Calculated properties

Crystal & Symmetry & System & Method & Result & experiment \\
\hline
Ba2 Bi1 Nb1 O6 & C2/m & uniaxial strain ∥ [001]: +1.6%, transverse dimensions constant & GW (G0W0 from r2SCAN) & calculated smallest valence-to-conduction band gap at the same k-point 3.003 eV & Ba2 Bi1 Nb1 O6 (double perovskite, R-3): smallest direct gap 3.24 eV (film, UV-vis transmission and reflection) \\
Au4 Ti3 Zr1 & P4mm & - & PET-MAD-S 1.6 (machine-learned potential) & bulk modulus B$_0$ 128 GPa & - \\
V2NiPd5 & I4/mmm & - & PBEsol+DMFT & largest long-lived d-shell local moment in the paramagnetic state 1.676 μB; largest unscreened (instantaneous) d-shell local moment 2.425 μB; mass enhancement m*/m 2.547 & - \\
Hf1 N1 W1 & P31m & - & MACE-MPA-0 (machine-learned potential) & bulk modulus B$_0$ 154 GPa & - \\